First-principles data

Magnéli phase tetravanadium heptoxide by r2SCAN+U -> theoretical energy gap E_g of the lithium-filled host 0.22 eV
AlPt₃Ni₁₂ (P4/mmm, #123) by DFT-r2SCAN -> G-modulus 93 GPa, Young's modulus 243 GPa
Sb₈Se₃ (R-3m, #166) by r2SCAN+D4 -> formation energy per atom -0.1 eV per atom
Y₃Si₄ (Cmcm, #63) by DFT-r2SCAN -> bulk elastic modulus 79 GPa
AlMgSiN₃ (Cc, #9) by DFT-HSE06 -> theoretical band gap E_g 5.2 eV
Cd₂BiSbO₆ (R3, #146) by DFT-r2SCAN -> G-modulus 52 GPa, Young's modulus 140 GPa
Pd₂YSi₂ (I4/mmm, #139), (103) facet by r2SCAN+rVV10 -> surface energy γ 1.6 J/m2
Y2RhZn (P21/m), (20-1) surface by DFT-r2SCAN -> surface energy γ 1.1 J/m2
potassium metastannate (K₂SnO₃) (Pnma, #62) by the study of doping limits (r2SCAN, against HSE06's band edges) -> n-type doping limit below the CBM -0.45 eV
K2SrTa2O7 (I4/mmm), ion: H, by: interstitial, directions: 1 by a learned potential (on structures that it relaxed and DFT didn't) -> ML-potential diffusion barrier for interstitial hydrogen along the most favourable path 0.734 eV
CaNi3 (R-3m), (0001) surface by DFT-r2SCAN -> work function φ 2.7 eV
Co₆Fe₃Mn₂Ge (Immm, #71) by DFT-r2SCAN -> net magnetic moment μ 2.0 μB per atom
Ni₁₂Y₂As₇ (P-6, #174), (12-31) facet, no spin by r2SCAN+rVV10 -> surface energy γ 1.5 J/m2
high-temperature Ir₂LaSi₂ by DFT-r2SCAN -> formation energy per atom -1.1 eV per atom
Cu₃Ir (Pnma, #62) by DFT-r2SCAN -> mean atomic volume 12 Å³/atom
pyroxene-type GaBiO₃, (010) facet by DFT-r2SCAN -> ionization potential 4.9 eV
Mo₈BeCa₇O₃₂ (P1, #1) by DFT-r2SCAN -> mean atomic volume 13 Å³/atom
Sn₄In₇Cd₄CrAs₁₆ (I-4, #82) by DFT-HSE06 -> theoretical band gap E_g 0.0 eV
AlMg₂CuSe₄ (I-42m, #121) by r2SCAN+rVV10 -> formation energy per atom -1.1 eV per atom
Pt₂LuSi (Pnma, #62) by DFT-PBEsol -> bulk elastic modulus 178 GPa
FeMoTa₄ (Cmmm, #65), (001) facet by DFT-r2SCAN -> surface energy γ 2.9 J/m2
VMn₂SbO₆ (P2₁/c, #14) by r2SCAN+U -> G-modulus 84 GPa, Young's modulus 219 GPa
δ′-dititanium nitride (I4₁/amd, #141) by DFT-r2SCAN -> mean atomic volume 13 Å³/atom; vs observed: volume 12.58 Å³/atom (diffraction)
In₄Bi₂S₉ (P2₁/m, #11) by HSE06 with spin-orbit coupling where it matters, at 300 K -> hole density-of-states effective mass (HSE06) 3.00 m0
Y₅Si₄ (Pnma, #62) by DFT-r2SCAN -> D_calc 4.35 g/cm³, cohesive energy (E_coh) 5.20 eV per atom, DOS(E_F) 0.384 per eV per atom; vs observed: Y5Si4 (phase not stated): density 4.51 g/cm³ (X-ray)
Cd₄Au₂K (P4₂/mnm, #136), neutral cadmium vacancy, Cd-rich by DFT-r2SCAN -> ΔE_f 1.0 eV
FeCu₅O₈ (P-1, #2) by r2SCAN+U -> mean atomic volume 11 Å³/atom
RuInSr₂O₆ (C2/m, #12), (11-2) facet by DFT-r2SCAN (remark: may be polar) -> surface energy γ 1.4 J/m2
Ba₂GeSe₄ (P2₁/m, #11) by DFT-r2SCAN -> net magnetic moment μ 0.0 μB per atom
ZnMn₂N (Cmcm, #63) by DFT-r2SCAN -> highest magnetic moment on any atom 3.17 Bohr magnetons, saturation magnetization 0.00 T, abs((N_↑ − N_↓)/(N_↑ + N_↓)) at E_F 0.00 %, energy of the lowest non-ferromagnetic order relative to the ferromagnetic state -220 meV per magnetic atom
AlNb₃C (Cmcm, #63) by DFT-PBEsol -> bulk elastic modulus 198 GPa
scandium trifluoride (ScF₃) (P6/mmm, #191) by DFT-r2SCAN -> bulk elastic modulus 72 GPa; vs observed: ScF3 (Pm-3m): bulk modulus 60 GPa (powder, high-pressure diffraction in silicone oil)